Calculations on GeSc₂TiO₆ in R3 with DFT (PBE) yield a calculated direct band gap of 1.753 eV.
Calculations on zinc silicon nitride (ZnSiN₂) in R3m with PBE+D2 yield a calculated direct band gap of 0.699 eV.
With HSE06 hybrid DFT, we obtain for ordered Sn₀.₂Si₀.₈C in P3m1 (-3% [1-100] uniaxial strain, lateral dimensions fixed) a calculated direct band gap of 3.061 eV.
With GFN1-xTB (tight binding), we obtain for HfSi5C6 in P3m1 a calculated direct band gap of 1.382 eV.
With HSE06@PBE, we obtain for a sheet of MoSe2 (+1% biaxial strain in its plane) a calculated direct band gap of 1.958 eV.
Calculations on BiSbS2I2 in Pmn21 (+1.5% uniaxial strain along [100]) with HSE06+D3(BJ) yield a calculated direct band gap of 2.349 eV.
With HSE06@PBE, we obtain for Ga4TeSe2S in P3m1 a calculated direct band gap of 1.258 eV.
Calculations on the gallium aluminum nitride GaAl₂N₃ in Immm with r2SCAN meta-GGA yield a calculated direct band gap of 3.331 eV. Experimentally, GaAl2N3 (alloy, P63mc) has a band gap of 4.87 eV (film, optical transmittance and reflectance).
With HSE06@PBE, we obtain for InAl2P3 in Cm a calculated direct band gap of 2.568 eV.
With HSE06+D3(BJ), we obtain for MgZnSi2O6 in C2/c (+2.25% shear strain between [100] and [010]) (remark: doubtful: the cell may not be fully relaxed) a calculated direct band gap of 6.171 eV.
With optB88-vdW, we obtain for ordered ZnS₀.₆₂₅Se₀.₃₇₅ in P3m1 (+1% (0001) biaxial strain) a calculated direct band gap of 1.370 eV.
With PBE0@PBE, we obtain for BiInGa2O6 in R3 (+1.2% shear strain between [1-100] and [0001]) a calculated direct band gap of 4.300 eV.
With r2SCAN meta-GGA, we obtain for Ga2BAs3 in P3m1 (at 1.5 GPa) a calculated direct band gap of 0.367 eV.
Calculations on CdPbSSe in R3m (at the lattice parameters of CdHgSSe) with LAK yield a calculated direct band gap of 1.890 eV.
Calculations on the magnesium zinc oxide MgZn₂O₃ in P3m1 with DFT (PBE) yield a calculated direct band gap of 1.403 eV. Experimentally, MgZn2O3 (alloy, P63mc) has a band gap of 3.99 eV (film, optical transmission).
Calculations on the hafnium platinum germanide HfPtGe in F-43m (at the lattice parameters of TiPtGe) with DFT (PBE) yield a calculated direct band gap of 1.900 eV.
With PBE0@PBE, we obtain for BeGeAs2 in I-42d a calculated direct band gap of 2.300 eV.
With DFT (PBE), we obtain for spinel tin nitride (under 3 GPa) a calculated direct band gap of 0.386 eV. In experiments on Sn3N4 (Fd-3m) at ambient pressure, the band gap is 1.6 eV (powder, soft X-ray absorption and emission spectroscopy).
Calculations on PbGeSSe in Pmc21 (-1% biaxial strain in the (010) plane) with GW (G₀W₀@PBE) yield a calculated direct band gap of 1.140 eV.
With mBJ, we obtain for the lithium gold sulfide LiAuS₂ in Pnnm a calculated direct band gap of 1.808 eV.
With r²SCAN0, we obtain for BaCaZr2O6 in P4/mmm a calculated direct band gap of 6.334 eV.
With HSE06@PBE, we obtain for SnGe₂SiO₈ in C2/m (-1% strain applied along the [001] axis) a calculated direct band gap of 3.742 eV.
With HSE06@PBE, we obtain for a two-dimensional crystal of SnSSe (uniaxial strain of +2.4% parallel to the shortest primitive vector, no Poisson relaxation) a calculated direct band gap of 2.147 eV.
Calculations on β-NaFeO2-type zinc germanium nitride (-3% (001) biaxial strain) with HSE06@PBE yield a calculated direct band gap of 3.241 eV. Experimentally, unstrained ZnGeN2 (Pna21) has a band gap of 3.2 eV (powder, diffuse reflectance at room temperature).